{"compound": "tungstenite (WS2)", "space_group": "P63/mmc, hexagonal", "system": "ultrathin sheet, 1 layer thick", "observed": "WS2 (R3m): electron affinity 3.62 eV (film, 1 layer, inverse photoemission with UPS)", "method": "revTPSS", "conduction band minimum below the vacuum level [eV]": 3.9}
{"compound": "Ba2Si (111) surface", "space_group": "Fm-3m, cubic", "system": "18.5 Å thick film", "method": "r2SCAN", "conduction band minimum below the vacuum level [eV]": 1.6}
{"compound": "CdO (001) surface", "space_group": "P42/mnm, tetragonal", "system": "7.2 Å thick film", "method": "r2SCAN", "conduction band minimum below the vacuum level [eV]": 5.0}
{"compound": "CdHgTe2 (11-20) surface", "space_group": "P3m1, trigonal", "system": "4.7 Å thick film", "method": "PW91", "conduction band minimum below the vacuum level [eV]": 3.3}